Formula & Symmetry & Case & Functional & Remark & Result & measured \\
\hline
WSSe & P$\bar{6}$m2 & ordered P$\bar{6}$m2 structure with 35% unlike-atom pairs & GFN1-xTB (tight binding) & - & energy per atom referenced to the P$\bar{6}$m2-ordered phase with 30% unlike pairs 4.911 meV atom⁻¹ & - \\
Mn$_2$Ta$_2$O$_7$ & Fd$\bar{3}$m & ferromagnetic configuration & r2SCAN meta-GGA & doubtful: it includes the strain energy of another functional's geometry & formation energy from the elements -2.65 eV per atom & - \\
InAlGa2N3P & Pm & - & r2SCAN meta-GGA & - & a-axis lattice constant 5.626 Å; unit cell dimension b 3.431 Å; c-axis length 5.888 Å; density ρ 5.176 g/cc; mean distance to the closest neighbouring atom 2.013 Å; β (conventional cell) 91.19 deg & - \\
GeBr4 & P-43m & +4.5% biaxial strain in the (001) plane & LAK & doubtful & directional harmonic mean hole mass ⟨1/m$_h$*⟩⁻¹ 2.463 m_e & - \\
Si$_2$GeSn & P$\bar{4}$m2 & (001)-plane biaxial strain: -2.4% & PET-OMat-S (machine-learned potential) & - & strain energy per atom 9.861 meV atom⁻¹; average in-plane normal stress (+ tensile, − compressive) -2.740 GPa & - \\
SiAs2O7 & P63/m & - & DFT-LDA & - & conduction-band effective mass 0.57 m_e & - \\
FeNiSe2 & P-3m1 & - & DFT (PBEsol) & - & D(E) averaged from about 0.2 eV below to about 0.2 eV above E$_F$ 1.063 states/eV per atom; ⟨v$_F$⟩ 2.590 10⁵ m/s & - \\
HfMo$_3$S$_8$ & P$\bar{6}$m2 & - & GFN1-xTB (tight binding) & doubtful: it relaxed to a cell whose proportions differ from the given one's by over 8% & atomic volume 18.7 Å^3/atom & - \\
PbSi$_3$C$_2$Ge$_2$ & Pm & +1% [001] uniaxial strain & DFT (PBE) & - & atomic volume 17.6 Å^3/atom & - \\
TaNb7C4N4 & C2 & +2.4% biaxial strain in the (001) plane & r2SCAN meta-GGA & - & a-axis lattice constant 8.490 Å; unit cell dimension b 10.66 Å; c-axis length 5.745 Å; density ρ 8.436 g/cc; mean distance to the closest neighbouring atom 2.218 Å; minimum first-shell coordination distance d$_{min}$ of Ta 2.219 Å & - \\
beta-Ti3Au & Pm-3n & +1.6% biaxial strain in the (001) plane & DFT (PBEsol) & - & D(E) averaged from about 0.2 eV below to about 0.2 eV above E$_F$ 0.996 states/eV per atom; strain energy per atom 6.773 meV atom⁻¹; average in-plane normal stress (+ tensile, − compressive) 4.581 GPa & - \\
Pb$_4$Zn$_2$SeTe$_5$ & Pm & - & PET-MAD-S 1.6 (machine-learned potential) & - & softest optical mode frequency at q = 0 (negative if unstable) 10.36 cm⁻¹ & - \\
RbAu$_3$PI & P3m1 & - & GW (G₀W₀@PBE) & - & calculated minimum direct energy gap 0.750 eV & - \\
K$_2$TaNbO$_6$ & P4/mmm & (110)-plane biaxial strain: +0.5% & rSCAN & - & calculated minimum direct energy gap 2.344 eV & - \\
Ba$_2$Hf$_2$N$_3$H$_3$ & P$\bar{4}$m2 & - & HSE06@PBE & - & calculated minimum direct energy gap 2.970 eV & - \\
Cd2ZnTe3 & Cc & - & PBE+D3 & doubtful: it includes the strain energy of another functional's geometry & formation energy from the elements -0.42 eV per atom & - \\
α-Fe & - & - & DFT (PBEsol) & - & density ρ 8.569 g/cc; mean distance to the closest neighbouring atom 2.413 Å; a-axis lattice constant 2.787 Å; mean Fe-site bond distance (CN = 8) 2.413 Å & density = 7870 kg/m³ (at STP), a = 2.86 Å \\
SrMgS$_2$ & R$\bar{3}$m & - & DFT (PBEsol) & - & formation energy from the elements -1.79 eV per atom & - \\
CdHgTe$_2$ & P3m1 & - & DFT-LDA & without LO-TO splitting & highest optical phonon frequency at Γ 158 cm⁻¹ & - \\
In$_2$Al$_4$NSb$_5$ & P3m1 & - & DFT (PBEsol) & - & atomic volume 27.6 Å^3/atom & - \\
Cu2InGaO4 & P-3m1 & - & HSE06 hybrid DFT & - & calculated minimum direct energy gap 2.773 eV & - \\
Ca$_2$N & R$\bar{3}$m & - & DFT (PBE) & - & D(E) averaged from about 0.2 eV below to about 0.2 eV above E$_F$ 0.303 states/eV per atom; ⟨v$_F$⟩ 4.597 10⁵ m/s; orientationally averaged unscreened plasma frequency 2.648 eV; intraband plasma frequency ω$_p$ (E ∥ ab) 3.174 eV; c-axis unscreened plasma energy 0.941 eV; ρ$_{0λ}$ averaged over transport directions 32.30 10⁻¹⁶ Ω m² & plasma energy = 2.78 eV (Drude-Lorentz fit to reflectivity) \\
M'-YTaO$_4$ & - & P = 10 GPa & DFT (PBE) & - & distance from Ta to its farthest first-shell neighbor 2.216 Å; volume strain ε$_V$ -6.240 % & - \\
PbTiO$_3$ & Amm2 & - & DFT (PBE) & - & calculated minimum direct energy gap 2.613 eV & - \\
δ′-NbN & P6$_3$/mmc & +0.8% [0001] uniaxial strain & DFT (PBEsol) & without LO-TO splitting & highest optical phonon frequency at Γ 653 cm⁻¹ & - \\
YGaN$_2$ & Pmc2$_1$ & - & PET-OMAD-S+D3(BJ) (machine-learned potential) & - & formation energy from the elements -1.11 eV per atom & - \\
BeMn2S2Se & P3m1 & - & DFT (PBE) & not the ground state & formation energy from the elements -0.54 eV per atom & - \\
Li$_2$VO$_2$ & C2/m & - & DFT (PBEsol) & - & a-axis lattice constant 5.150 Å; unit cell dimension b 3.121 Å; c-axis length 5.259 Å; density ρ 3.805 g/cc; mean distance to the closest neighbouring atom 1.911 Å; β (conventional cell) 90.58 deg & - \\
Y4PS3 & Pm-3m & - & PET-MAD-S 1.6 (machine-learned potential) & - & K$_0$ 91 GPa & - \\
Mg$_{10}$GeBi & C2 & - & DFT (PBE) & - & D(E) averaged from about 0.4 eV below to about 0.4 eV above E$_F$ 0.441 states/eV per atom & - \\
GeSn$_3$S$_5$Se$_3$ & Pm & - & MACE-MPA-0+D3(BJ) (machine-learned potential) & - & softest optical mode frequency at q = 0 (negative if unstable) 26.53 cm⁻¹ & - \\
chalcopyrite CuInSe$_2$ & - & - & rSCAN & doubtful: it includes the strain energy of another functional's geometry & formation energy from the elements -0.55 eV per atom & formation enthalpy = -200 kJ/mol \\